formula; space group; case; measured; functional; remark; result
LiIn₂; P3̄m1; -; -; PBE+D3; doubtful: the k-mesh, or the interpolation on it, may be too coarse; "density of states within about 0.2 eV of the Fermi energy 0.304 states/eV per atom; Fermi velocity averaged over the Fermi surface 9.415 10⁵ m/s"
In₃As₂Sb; I4̄m2; -; -; PBE+D3(BJ); -; enthalpy of formation -0.12 eV per atom
disilver selenide; Pn3̄m; -; Ag2Se (P212121): hole mass 0.54 m_e; WC; -; hole effective mass mh* harmonically averaged over directions 0.640 m_e
KSnP; P6₃mc; -; -; GGA-PBEsol; -; bulk modulus K 31 GPa
FeBC; P6₃mc; -; -; PET-OMat-S (machine-learned potential); -; bulk modulus K 153 GPa
lead(II) metasilicate; Pm3̄m; under biaxial strain of +1.6% in the (111) plane; "unstrained PbSiO3 (alamosite, P2/c): size of the birefringence 0.021 (single crystal, at 589 nm); unstrained PbSiO3 (monoclinic): refractive index 1.961 (at 589 nm, anisotropic crystal)"; PBE+D3(BJ); -; "one-third of the trace of the high-frequency dielectric tensor 5.922; n∞ (orientational average) 2.433; extraordinary minus ordinary refractive index 0.002"
TiV3O8; Cm; -1.2% biaxial strain in the (001) plane; -; DFT-LDA; -; "density of states within about 0.4 eV of the Fermi energy 0.442 states/eV per atom; spin polarization near the Fermi level 77.60 %; largest local spin magnetic moment μ_spin 1.104 Bohr magnetons"
CsCl-type LiPd; Pm3̄m; -; volume 13.31 Å³/atom (diffraction); GGA-PBEsol; -; volume 12.7 Å^3/atom
MgMnSeTe; Pmm2; -; -; PBEsol+U; not the ground state; magnetic moment 1.25 μB/atom
MgTiCo₆C₂; P4/mmm; -2% uniaxial deformation along [100]; -; r2SCAN meta-GGA; -; "E_strain 4.987 meV/atom; σ (uniaxial, tension positive) -7.812 GPa"
tungsten monocarbide; R3m; -; WC (simple hexagonal metal sublattice, P-6m2): formation enthalpy -41 kJ/mol (298 K); DFT-LDA; doubtful: it includes the strain energy of another functional's geometry; enthalpy of formation -0.02 eV per atom
aluminium oxide; R3̄; +1% uniaxial deformation along [0001]; unstrained Al2O3 (phase not stated): static permittivity 9.7 (ceramic); GGA-PBEsol; -; static relative permittivity 9.3
ScRe₅Sn₂C₂; I4/mmm; in the ScMn₅Sn₂C₂ lattice; -; r2SCAN meta-GGA; -; density of states within about 0.2 eV of the Fermi energy 0.649 states/eV per atom
PdAuAg₂; Pmm2; -; -; GGA-PBEsol; -; enthalpy of formation -0.07 eV per atom
Ti₃TaSi₄; Pmmm; -; -; r2SCAN meta-GGA; -; volume 14.8 Å^3/atom
GaAlN2; P3m1; P3m1 order with 33% unlike pairs; -; HSE06 hybrid DFT; -; calculated bandgap energy 3.91 eV